Simulation summary

orthorhombic CsCuO2 [Cmcm, orthorhombic] by HSE06 -> static permittivity 7.2
Tb2CuO4 [I4/mmm] by r2SCAN (remark: 4f moments left out) -> largest atomic moment 0.48 μB, magnetisation 0.00 T, lead of parallel spins over the best other order -48 meV per magnetic atom
tetragonal magnesium thioaluminate (MgAl2S4) [I-42m, tetragonal] by PBEsol, at 300 K with vibrations -> volume at 300 K with vibrations by PBEsol 21.66 Å³ per atom; vs lab value: MgAl2S4 (Pnma): volume = 19.10 Å³/atom (diffraction)
La2Ni2Te [P-6m2] by PBEsol -> ratio of the highest to the lowest resistivity by direction 2.83, phonon-limited resistivity at 300 K along the best direction 88.20 μΩ cm, resistivity at 300 K of a square wire 8 nm wide 103.3 μΩ cm
orthorhombic BaTiB2O6 [Pmn21, orthorhombic] by HSE06 -> calculated least direct gap 5.47 eV
rhombohedral bismuth zinc titanate (Bi2ZnTiO6) [R3, rhombohedral], wavelength: 1550 by at 1550 nm, r²SCAN carried to HSE06's gap by Miller's rule -> largest phase-matched effective d at 1550 nm 4.88 pm/V, phase-matched d²/n³ at 1550 nm 1.77 pm²/V², powder's d at 1550 nm 7.06 pm/V, d for like polarisations at 1550 nm in the best direction 9.04 pm/V
monoclinic Na2ZnNiO4 [P2/c, monoclinic] by r2SCAN -> density 4.85 g/cm³, energy above competing phases -21 meV/atom, cohesive energy 3.92 eV/atom
monoclinic Zn(NH3)CN2 [Cc, monoclinic] by r²SCAN+rVV10 -> density 2.21 g/cm³, cohesive energy 4.10 eV/atom
elpasolite K2NaInF6 by HSE06 -> electronic permittivity 1.93, lowest optical vibration at Γ -79 cm⁻¹, highest vibration at Γ, with the longitudinal shift 528 cm⁻¹
KAgC2 [P4/mmm] by HSE06 -> calculated band gap 3.32 eV
trigonal LaCuTeSe [P3m1, trigonal] by r2SCAN -> volume 28.3 Å³/atom
Ba2C6As [R-3m] by r²SCAN+rVV10 -> net moment 0.00 μB/atom